Compound & Space group & Case & experiment & Theory & Remark & Result \\
\hline
trigonal MnFeNi & P3m1 & - & - & PET-OMat-S (machine-learned potential) & without LO-TO splitting & top zone-centre optical mode 265 1/cm \\
CaAl2Si2-type BaCd2As2 & P-3m1 & - & - & PBE & - & E_form -0.66 eV atom⁻¹ \\
Sr2ZrPbO6 & P4/mmm & on the lattice of Sr2ZrTiO6 & - & LDA & - & directionally averaged hole effective mass (harmonic mean) 0.648 m₀ \\
monoclinic BaNi2As2 & C2/m & under biaxial strain of +2.4% in the (001) plane, other dimensions fixed & - & PBEsol & - & density of states N(E) averaged over approximately EF ± 0.2 eV 0.703 states/eV per atom; E(ε) − E(0) 10.88 meV atom⁻¹; direction-averaged in-plane stress σip (positive for tension) 3.656 GPa \\
hexagonal AgIn3 & P63/mmc & - & - & r2SCAN & - & E_form 0.06 eV atom⁻¹ \\
cubic lanthanum aluminum oxide & - & (110) biaxial strain, ε = -1.5% & - & PET-OMat-S (machine-learned potential) & - & E(ε) − E(0) 6.789 meV atom⁻¹; direction-averaged in-plane stress σip (positive for tension) -6.738 GPa \\
orthorhombic MoPtSe4 & Cmmm & - & - & PBE & - & density of states N(E) averaged over approximately EF ± 0.2 eV 0.790 states/eV per atom; spin polarization near the Fermi level -4.93 %; maximum atom-resolved spin moment 0.682 Bohr magnetons \\
monoclinic InGa2Al3N6 & Cm & - & - & PBE & - & V/N 11.8 Å³ per atom \\
trigonal BeHgZn2S4 & P3m1 & - & - & HSE06@PBE & - & theoretical energy gap 2.00 eV \\
wurtzite GaP & P63mc & +0.8% uniaxial strain along [11-20] & unstrained GaP (F-43m): volume 20.24 Å³/atom (diffraction) & CHGNet 0.3.0 (machine-learned potential) & - & V/N 20.8 Å³ per atom \\
monoclinic Ag2GaAlO4 & C2/m & under 20 GPa & - & PBEsol & - & effective mass of electrons 0.28 m₀ \\
ScGaN2 & I41/amd & - & - & PBEsol & - & density ρ 5.670 g cm⁻³; mean nearest-neighbour (NN) spacing 2.065 Å; lattice parameter along the a axis 4.461 Å; unit cell dimension c 8.398 Å; average distance from the Ga site to its 6 nearest neighbors 2.165 Å \\
zinc-blende tantalum monocarbide & - & - & TaC (Fm-3m): volume 11.04 Å³/atom (diffraction) & r2SCAN+D3(BJ)-ATM & - & V/N 13.9 Å³ per atom \\
cubic Ca2TiReO6 & Fm-3m & - & - & PBEsol & - & density of states N(E) averaged over approximately EF ± 0.2 eV 0.391 states/eV per atom \\
tetragonal ZrNb5CN5 & P4mm & +1.6% uniaxial deformation along [001] & - & r2SCAN & - & density of states N(E) averaged over approximately EF ± 0.4 eV 0.421 states/eV per atom \\
trigonal TiMoAlC & P-3m1 & under biaxial strain of +3% in the (0001) plane, other dimensions fixed & - & PBE+rVV10L & - & theoretical energy gap 0.00 eV \\